SnSSe, sheet, +3% in-plane biaxial strain / PBE+D3 (remark: doubtful) / electron affinity (EA) 5.3 eV
NiPt [R-3m], +3% shear strain between [0001] and [11-20] / PET-OMat-S (machine-learned potential) / elastic strain energy 3.147 meV per atom / shearing stress (τ) 2.497 GPa
Mg6As3Bi [R-3m], +1.5% (0001) biaxial strain, out-of-plane dimension fixed / rSCAN / DOS within ~0.2 eV of E_F 0.089 states/eV per atom
YSc6InN8 (yttrium scandium indium nitride) [Cmmm], (001) in-plane biaxial strain of +4.5% / r2SCAN meta-GGA / theoretical electronic band gap 0.7 eV
In2Ga2As3F3 [R3] / PET-MAD-S 1.6 (machine-learned potential) / cell volume per atom 22 Å^3/atom
AlF3 [Cmcm] / DFT (PBEsol) / theoretical electronic band gap 7.4 eV; vs experiment: AlF3 (R-3c): band gap = 11.0 eV (approximate value)
211 MAX phase AlNb2C / DFT (PBE) / theoretical density 6.372 g/cc / mean nearest-neighbour distance 2.358 Å / lattice constant a 3.116 Å / lattice parameter c 13.93 Å / mean Nb-site bond distance (CN = 3) 2.185 Å; vs experiment: density = 6.34 g/cm³ (polycrystal), a = 3.107, c = 13.888 Å (X-ray diffraction)
HfNb4C5 (hafnium niobium carbide) [R-3m] / DFT (PBEsol) / E_form -0.7 eV per atom
InGaAlSb3 [P3m1], +2.25% uniaxial strain along [1-100] / r2SCAN meta-GGA / elastic strain energy 3.657 meV per atom / uniaxial tensile stress (negative in compression) 1.673 GPa
InNaB2C2 [P-3m1], at 6 GPa / PET-OMat-S (machine-learned potential) / cell volume per atom 11 Å^3/atom
ZnFeAsCl [Cm] / PBE+D3(BJ) / shortest center-to-vertex distance in the Cl coordination polyhedron 2.421 Å / longest Cl bond length in the first coordination shell 2.730 Å
SiO2 [P6322], at 6 GPa / Tersoff (force field) (remark: without LO-TO splitting) / highest Γ-point phonon frequency 1316 cm-1; vs experiment: SiO2 (P42/mnm) at ambient pressure: highest zone-centre phonon = 966.2 cm⁻¹ (Raman)